Calculated properties

Crystal & Space group & Case & Theory & Remark & Result & measured \\
\hline
GaAl$_{6}$P$_{2}$As$_{5}$ & R3m & neutral arsenic-site vacancy (site 1 of 5), 42-atom host supercell, chemical potentials taken from the elemental phases & BEEF-vdW & doubtful: it includes the strain energy of another functional's geometry & formation energy E$_{f}$ 2.99 eV & - \\
CoNiSi & Pnma & - & HSE06 & - & volume 10.4 A^3/atom & - \\
La3IrO7 & Cmcm & Ru substituting for Ir, 1 in 4 & HSE06 & - & total spin magnetic moment of the cell 9 μ_B; largest local magnetic moment (spin contribution) 1.835 μ_B & - \\
ScRhNi4 & F-43m & neutral Sc-on-Rh antisite, 24-atom cell, from the pure elements & PET-OMat-S (machine-learned potential) & - & formation energy E$_{f}$ -1.54 eV & - \\
bismuth thiobromide (BiSBr) & P2$_{1}$/m & isolated sheet, 5-layer slab & TASK & - & computed E$_{g}$^dir 2.937 eV & BiSBr (Pnma): smallest direct gap 1.97 eV (nanostructure, diffuse reflectance) \\
Pt3NiAl4 & P4/mmm & Ag substituting for Pt (14-fold site), 1 in 12 & GAM & doubtful: it includes the strain energy of another functional's geometry & substitutional energy 1.67 eV & - \\
YPt$_{2}$Al & R$\bar{3}$m & - & HSE06 & - & DOS within ~0.4 eV of E$_{F}$ 0.399 states/eV per atom & - \\
ordered In0.25Ga0.25Al0.5N & #38 & neutral indium-on-gallium antisite defect, 32-atom cell, from the pure elements & HSE06 & doubtful: it includes the strain energy of another functional's geometry & formation energy E$_{f}$ 1.23 eV & - \\
hafnium pentatelluride (HfTe$_{5}$) & Cm & - & r²SCAN+D3(BJ) & - & computed energy gap 0.39 eV & HfTe5 (Cmcm): band gap 0.01 eV (single crystal, 15 K, ARPES) \\
AuRhGeSeS3 & C2/m & - & HSE06 & - & excess enthalpy over a mechanical mixture of Imma AuRhGeS$_{4}$ and Imma AuRhGeSe$_{4}$ 9.669 meV per atom & - \\
W$_{4}$Se$_{3}$Te$_{5}$ & P3m1 & arsenic atom occupying a tellurium lattice site (site 3 of 5), site fraction 1/15 & vdW-DF-C09 & - & computed energy of the lowest unoccupied state relative to the highest occupied state 0.000 eV & - \\
SrWO4 & P2/c & - & PET-OMat-S+D3(BJ) (machine-learned potential) & - & Hill-averaged shear modulus G$_{H}$ 41.63 GPa; VRH Young's modulus 106.7 GPa; ν$_{VRH}$ 0.281; aggregate compressional wave velocity V$_{P}$ 4.597 km s⁻¹; transverse sound velocity v$_{t}$ of the polycrystalline aggregate 2.536 km s⁻¹; Debye temperature from elastic constants 346.3 K & - \\
Pt$_{2}$Cu$_{13}$ & P$\bar{1}$ & (001) surface, 10.9 Å thick & PBEsol & - & surface energy 1.90 J/m2 & - \\
Cu$_{2}$In$_{5}$GaP$_{4}$S$_{4}$ & I$\bar{4}$2m & - & HSE06 & - & computed energy gap 1.19 eV & - \\
GeSbSe$_{3}$ & R$\bar{3}$ & - & HSE06+D3(BJ) & - & volume 25.2 A^3/atom & - \\
Ta$_{2}$PdS$_{6}$ & C2/m & vanadium atom occupying a tantalum lattice site, dopant: V, 16.7% & r²SCAN+SOC & - & DOS within ~0.4 eV of E$_{F}$ 0.140 states/eV per atom & - \\
Y3Ag3Al8 & C2/m & Si substituting for Al (5-fold site), 1 in 16 & HSE06 & - & DOS within ~0.4 eV of E$_{F}$ 0.317 states/eV per atom & - \\
BaLa$_{2}$Te$_{4}$ & Cmcm & antimony atom occupying a tellurium lattice site (next to 2 Ba and 2 La), site fraction 1/16 & r2SCAN & - & substitutional energy 2.33 eV & - \\
Mn$_{4}$GaAl$_{5}$ & C2/m & - & r²SCAN+rVV10 & - & net magnetic moment μ 1.14 μB/atom & - \\
honeycomb lithium iridate & - & (010) surface, 12.6 Å thick & PBEsol & - & VBM depth below vacuum 5.23 eV & - \\
Zn3SSeTe & Imm2 & (100) surface, 4.0 Å film & LDA & - & VBM depth below vacuum 5.47 eV & - \\
CuGaSiSe4 & I-4 & neutral Si vacancy, 35-atom cell & r2SCAN & - & average outward displacement of the defect's nearest neighbors -0.471 angstrom; maximum host-atom displacement Δr$_{max}$ 0.776 angstrom & - \\
IrAl3 & P42/mnm & (100) surface, 9.8 Å film & v2-sregTM & - & DOS within ~0.2 eV of E$_{F}$ 0.415 states/eV per atom & - \\
Co3PdNi6 & P21/m & - & PBEsol & - & DOS within ~0.4 eV of E$_{F}$ 1.214 states/eV per atom; DOS spin polarization near E$_{F}$ -64.57 %; Hill-averaged shear modulus G$_{H}$ 106.2 GPa; VRH Young's modulus 276.1 GPa; largest local magnetic moment (spin contribution) 1.773 μ_B; ν$_{VRH}$ 0.299 & - \\
Hf$_{3}$Ru$_{3}$Ge$_{2}$Si & P$\bar{6}$2m & - & MACE-MPA-0 (machine-learned potential) & - & C$_{44}$ 113.8 GPa; ν$_{VRH}$ 0.316; aggregate compressional wave velocity V$_{P}$ 5.384 km s⁻¹; transverse sound velocity v$_{t}$ of the polycrystalline aggregate 2.793 km s⁻¹; Debye temperature from elastic constants 368.7 K & - \\
Ba6Cu3Al2Ga19 & C2 & middle pair & r2SCAN & - & minimum distance between the two aluminum atoms 4.384 angstrom & - \\
Cd$_{5}$Zn$_{2}$Se$_{7}$ & Cm & arsenic atom occupying a selenium lattice site (site 1 of 7), site fraction 1/21 & r²SCAN+D3(BJ) & doubtful: it includes the strain energy of another functional's geometry & substitutional energy 2.19 eV & - \\
Ta$_{3}$Ti$_{2}$C$_{5}$ & R$\bar{3}$m & neutral tantalum-site vacancy (site 2 of 2), supercell of 40 atoms & HSE06 & - & DOS within ~0.4 eV of E$_{F}$ 0.184 states/eV per atom & - \\
RbAuS$_{2}$ & P4/mbm & - & optB88-vdW & - & computed E$_{g}$^dir 1.615 eV & - \\
HfZrTiPdNi$_{3}$As$_{4}$ & P1 & neutral native arsenic interstitial, 33-atom host supercell, chemical potentials taken from the elemental phases & TM & doubtful: it includes the strain energy of another functional's geometry & formation energy E$_{f}$ 1.26 eV & - \\
AlPSe$_{3}$ & C2/m & neutral selenium antisite on the phosphorus site, 30-atom host supercell, chemical potentials taken from the elemental phases & PBEsol+D3 & doubtful: it includes the strain energy of another functional's geometry & formation energy E$_{f}$ 0.88 eV & - \\
Ir$_{2}$AgPt$_{3}$Ni$_{2}$Al$_{8}$ & Amm2 & - & PET-OMat-S (machine-learned potential) & doubtful: it relaxed to a cell whose proportions differ from the given one's by over 8% & transverse sound velocity v$_{t}$ of the polycrystalline aggregate 2.163 km s⁻¹; Debye temperature from elastic constants 299.8 K & - \\